Calculated properties

compound  symmetry  system  method  remark  result  expt.
(010) ordered Si<sub>0.5</sub>Sn<sub>0.5</sub> surface  Imm2, no. 44  7.4 Å film with H-terminated surfaces  DFT (r2SCAN)  -  surface energy γ relative to the bulk crystal and gas-phase H<sub>2</sub> 0.225 J m-2  -
Hf3S3Te2Se  P31m  sheet, 2 layers  PBE+D3(BJ)  -  energy of cleavage 0.43 J m-2  -
(100) LaNi<sub>2</sub>P<sub>2</sub> surface  I4/mmm, no. 139  4.0 Å slab  DFT-PBEsol  -  surface energy 1.47 J m-2  -
(110) SnPbS<sub>2</sub> surface  P4/mmm, no. 123  11.7 Å slab  DFT-PBEsol  -  ionisation energy 4.24 eV  -
HfPdAl  F-43m  (110) surface, 6.5 Å film  DFT (LDA)  -  work function φ 4.17 eV  -
(10-11) AgIn<sub>2</sub> surface  P-3m1, no. 164  13.4 Å slab  DFT-PBE  -  mean nearest-neighbour distance 2.864 Å; film thickness (nucleus to nucleus) 12.94 Å; separation of the closest pair of atoms 2.798 Å  -
CuAu-ordered InAlAs2  P-4m2  Pb substituting for Al, under +3% of biaxial strain in the (001) plane, 1 in 8  DFT (LDA)  doubtful: it includes the strain energy of another functional's geometry  energy of substitution 1.45 eV  -
(010) PtNiGe<sub>2</sub> surface  Pmc2<sub>1</sub>, no. 26  6.1 Å slab  DFT-PBEsol  -  density of states N(E) averaged over approximately E<sub>F</sub> ± 0.2 eV 0.626 states/eV per atom  -
ordered GeS<sub>0.5</sub>Se<sub>0.5</sub>  Pmc2<sub>1</sub>, no. 26  2D sheet, 1L nanosheet  DFT (LDA)  -  ionisation energy 4.84 eV  GeS0.5Se0.5 (alloy, Pnma): ionisation energy = 5.6 eV (XPS)
ZrSiO<sub>4</sub> (zirconium orthosilicate)  Cmmm, no. 65  -  DFT-PBE  -  bulk modulus B 231 GPa  ZrSiO4 (zircon, I41/amd): bulk modulus = 227 GPa (single crystal, linear P-V fit, static compression XRD)
(11-20) ordered Cd<sub>0.5</sub>Hg<sub>0.5</sub>Te surface  P3m1, no. 156  9.2 Å slab  PBE+D3  -  electron affinity 3.98 eV  -
SiO<sub>2</sub> (silicon dioxide)  -  slab model of the (110) surface, t ≈ 9 Å, outermost O atoms replaced with Se  DFT-PBEsol  doubtful  density of states N(E) averaged over approximately E<sub>F</sub> ± 0.2 eV 0.131 states/eV per atom  -